DFT results

With rev-vdW-DF2, we obtain for rhombohedral GeGa₂Te₄ (space group R-3m, #166) (at p = 3 GPa) a volume per atom of 25.2 Å³/atom.

When unstrained ZnGeN2 (Pna21) is measured, the volume is 11.40 Å³/atom (diffraction). Calculations on rhombohedral ZnGeN₂ (space group R3m, #160) (ε_[0001] = +2%, uniaxial) with PBE yield a volume per atom of 12.1 Å³/atom.

Calculations on hexagonal ordered AlSe₀.₅S₀.₅ (space group P-6m2, #187) (P-6m2-type order, 33% pairs of dissimilar atoms) with PET-MAD-S 1.6+D3(BJ) (machine-learned potential) yield a volume per atom of 23.3 Å³/atom.

Calculations on BaInNH2 (space group P-6m2) with rev-vdW-DF2 yield a volume per atom of 22.0 Å³/atom.

With LDA, we obtain for monoclinic ordered WS₀.₂₅Se₁.₇₅ (space group Cm, #8) (ε_[100] = -1.5%, uniaxial) a volume per atom of 19.1 Å³/atom.

Calculations on triclinic HfTi₅N₆ (space group P-1, #2) (biaxial ε_∥ = -1.2%, (100) plane) with PBE (remark: doubtful: it relaxed to a cell whose proportions differ from the given one's by over 8%) yield a volume per atom of 9.8 Å³/atom.

With r²SCAN, we obtain for monoclinic SnMgGe₂N₄ (space group Cm, #8) a volume per atom of 13.4 Å³/atom.

In the lab, unstrained ZnO (P63mc) shows a volume of 11.80 Å³/atom (diffraction). With PBEsol, we obtain for rock-salt ZnO (space group Fm-3m) (+2% uniaxial strain along [110]) a volume per atom of 9.8 Å³/atom.

With MACE-MPA-0 (machine-learned potential), we obtain for rhombohedral ordered Mg₀.₅Cd₀.₅SnO₃ (space group R3, #146) a volume per atom of 12.5 Å³/atom.

With MACE-MPA-0 (machine-learned potential), we obtain for Cu2CoSn (space group Fm-3m) (at 8 GPa) a volume per atom of 13.2 Å³/atom.

Calculations on monoclinic PdNi₃Si₄ (space group Pm, #6) (ε_[100] = -1%, uniaxial) with PET-OMat-S (machine-learned potential) yield a volume per atom of 12.9 Å³/atom.

As measured, HgS (F-43m) has a volume of 25.05 Å³/atom (diffraction). Calculations on hexagonal HgS (space group P6₃mc, #186) with Stillinger-Weber (force field) yield a volume per atom of 25.1 Å³/atom.

As measured, Ba2CoMoO6 (Fm-3m) at ambient pressure has a volume of 13.22 Å³/atom (diffraction). With r²SCAN, we obtain for Ba2CoMoO6 (space group Fm-3m) (at 10 GPa) a volume per atom of 12.3 Å³/atom.

In experiments on unstrained FeSe (P4/nmm), the volume is 19.66 Å³/atom (295 K, diffraction). Calculations on orthorhombic FeSe (space group Cmme, #67) (biaxial ε_∥ = +1.5%, (001) plane) with rev-vdW-DF2 yield a volume per atom of 18.6 Å³/atom.

Experimentally, TiO2 (P42/mnm) has a volume of 10.38 Å³/atom (diffraction). Calculations on TiO2 (space group P3221) with PBE yield a volume per atom of 20.2 Å³/atom.

Calculations on Mg2YTaO6 (space group P4/mmm) with PBEsol yield a volume per atom of 13.8 Å³/atom.

Calculations on AlBNP (space group P-6m2) with PBE+D2 yield a volume per atom of 13.9 Å³/atom.

Experimentally, ScAlO3 (Pnma) has a volume of 9.30 Å³/atom (diffraction). Calculations on ScAlO3 (space group P4/mbm) with r²SCAN yield a volume per atom of 9.4 Å³/atom.

Calculations on Cd2AsBr (space group P-6m2) with PET-OMat-S (machine-learned potential) yield a volume per atom of 26.3 Å³/atom.

In the lab, Na3PS4 (P-421c) shows a volume of 21.44 Å³/atom (300 K, diffraction). Calculations on cubic Na₃PS₄ (space group I-43m, #217) with PET-MAD-S 1.6+D3(BJ) (machine-learned potential) yield a volume per atom of 20.4 Å³/atom.

Calculations on Zr2HfO6 (space group I4/mmm) with SevenNet-l3i5 (machine-learned potential) yield a volume per atom of 11.2 Å³/atom.

With PBE, we obtain for hexagonal Hf₂N₂S (space group P6₃/mmc, #194) a volume per atom of 14.4 Å³/atom.

With PBEsol, we obtain for orthorhombic YSc₄GaN₆ (space group Cmmm, #65) (biaxial ε_∥ = +1.6%, (010) plane) a volume per atom of 11.8 Å³/atom.

With SevenNet-0 (machine-learned potential), we obtain for tetragonal IrCo₂Al (space group P4/mmm, #123) (remark: doubtful: it relaxed to a cell whose proportions differ from the given one's by over 8%) a volume per atom of 12.3 Å³/atom.